Calculated properties

Hf3MoRu2 (P4/mmm) was studied in DFT-r2SCAN, where its formation energy equals -0.56 eV/atom.
Within DFT-PBEsol, Au$_{7}$Sn intermetallic (#225) is found to have a DOS near E$_{F}$ (about ±0.2 eV) of 0.307 states/eV per atom.
MgHg4O5 (I4/m) (on the lattice of MgCd4O5) was studied in DFT-PBEsol (remark: without LO-TO splitting), where its ω$_{max}$(Γ) equals 440 cm⁻¹.
Within DFT-r2SCAN, Sc$_{4}$P$_{3}$N (#221) is found to have a formation energy of -1.55 eV/atom.
Within DFT-HSE06, NbRh5 (Cmmm) (-2.4% biaxial strain in the (001) plane) is found to have a volume per atom of 13.7 Å^3/atom.
VZr$_{2}$C$_{2}$N (#139) (in the unit cell of Zr$_{2}$TaC$_{2}$N) was studied in DFT-r2SCAN, where its mean NN distance equals 2.167 Å and its mean bond length between the V site and its 6 nearest neighbours equals 2.253 Å.
Within DFT-HSE06, strontium aluminate (#62) is found to have a volume per atom of 10.1 Å^3/atom. Experimentally, SrAl2O4 (P21) has a volume of 13.71 Å³/atom (diffraction).
Ag5AuCu2 (I4/mmm) was studied in rev-vdW-DF2, where its DOS near E$_{F}$ (about ±0.2 eV) equals 0.276 states/eV per atom.
ordered Hf$_{0.5}$Ti$_{1.5}$Zn (#164) was studied in DFT-PBEsol, where its lowest optical phonon frequency at Γ (imaginary shown as negative) equals 83.86 cm⁻¹.
Within MACE-MPA-0+D3(BJ) (machine-learned potential), SrAgBi intermetallic (#194) is found to have a volume per atom of 28.1 Å^3/atom. When it is measured, the volume is 29.10 Å³/atom (diffraction).
NaCuC$_{2}$ (sodium copper carbide) (#123) (+2% isotropic strain within the (110) plane) was studied in r²SCAN+D4, where its lowest optical phonon frequency at Γ (imaginary shown as negative) equals 99.31 cm⁻¹.
YZrP$_{2}$ (yttrium zirconium phosphide) (#166) was studied in DFT-PBEsol, where its formation energy equals -1.58 eV/atom.
Hf2RuNi (P4/mmm) (on the lattice of Hf2RuRh) was studied in DFT-r2SCAN, where its theoretical electronic band gap equals 0.00 eV.
Rb$_{2}$PI$_{5}$ (#107) was studied in DFT-r2SCAN, where its harmonic average of the effective mass of holes over crystal directions equals 1.806 m_e.
Within HSEsol, CuPS (#31) is found to have a DOS near E$_{F}$ (about ±0.2 eV) of 0.228 states/eV per atom.
In4BSb5 (Imm2) was studied in PET-OMAD-S (machine-learned potential), where its volume per atom equals 30.5 Å^3/atom.
Sr$_{2}$Ag intermetallic (#58) (P = 4 GPa) was studied in AM05, where its lowest optical phonon frequency at Γ (imaginary shown as negative) equals 15.67 cm⁻¹.
InAlO$_{3}$ (indium aluminum oxide) (#221) was studied in MS2, where its theoretical electronic band gap equals 0.00 eV.
Within PBEsol+D3(BJ), Ga$_{2}$Al$_{2}$InCuO$_{8}$ (#44) (remark: doubtful: the gap is so narrow that the bands may be crossed or inverted) is found to have a theoretical electronic band gap of 0.12 eV.
Within DFT-r2SCAN, ordered PbGe$_{0.5}$Si$_{3.5}$ (#160) is found to have a volume per atom of 23.9 Å^3/atom.
Within DFT-PBEsol, Au$_{3}$VSe$_{4}$ (gold vanadium selenide) (#215) is found to have a volume per atom of 26.3 Å^3/atom.
Within DFT-HSE06, MgSi$_{5}$ (magnesium silicide) (#187) is found to have a theoretical electronic band gap of 0.00 eV.
AuCa$_{2}$O$_{2}$Br (#166) was studied in BLYP, where its C33 equals 104.2 GPa, its C44 equals 16.21 GPa, its Hill-averaged Poisson ratio equals 0.327, its longitudinal acoustic velocity (polycrystalline average) equals 4.114 km s⁻¹, its transverse elastic wave velocity in the polycrystal equals 2.084 km s⁻¹ and its Debye temperature derived from elastic moduli equals 251.4 K.
Within MACE-MPA-0 (machine-learned potential), CaCo$_{2}$Si$_{2}$ (calcium cobalt silicide) (#139) (uniaxially strained by +2% along [110]) (remark: without LO-TO splitting) is found to have an ω$_{max}$(Γ) of 331 cm⁻¹.
Nb$_{3}$Ru$_{4}$Ir intermetallic (#139) was studied in DFT-r2SCAN, where its theoretical density equals 11.92 g cm⁻³, its mean NN distance equals 2.680 Å, its a-axis lattice constant equals 3.954 Å, its unit-cell parameter c equals 15.60 Å and its mean bond length between the Ir site and its 14 nearest neighbours equals 2.928 Å.
Al$_{5}$B$_{2}$P$_{2}$Sb$_{5}$ (#160) was studied in DFT-r2SCAN, where its formation energy equals 0.03 eV/atom.
Within rev-vdW-DF2, SrZnSi$_{3}$ (strontium zinc silicide) (#107) is found to have a volume per atom of 19.4 Å^3/atom.
Within DFT-PBEsol, Ti$_{2}$PdAg intermetallic (#225) is found to have a formation energy of -0.16 eV/atom.
RbKO (F-43m) was studied in DFT (LDA), where its bulk modulus B$_{0}$ equals 36 GPa.
SrCr2Sb2 (P-3m1) was studied in DFT-PBEsol, where its theoretical density equals 5.405 g cm⁻³, its mean NN distance equals 2.813 Å, its a-axis lattice constant equals 4.526 Å, its unit-cell parameter c equals 7.537 Å and its mean bond length between the Cr site and its 7 nearest neighbours equals 2.942 Å.
Pt5Au (Cmmm) was studied in DFT-r2SCAN (remark: without LO-TO splitting), where its ω$_{max}$(Γ) equals 181 cm⁻¹.
Within DFT (LDA), Mg$_{2}$AuCu$_{3}$ intermetallic (#166) is found to have a theoretical electronic band gap of 0.00 eV.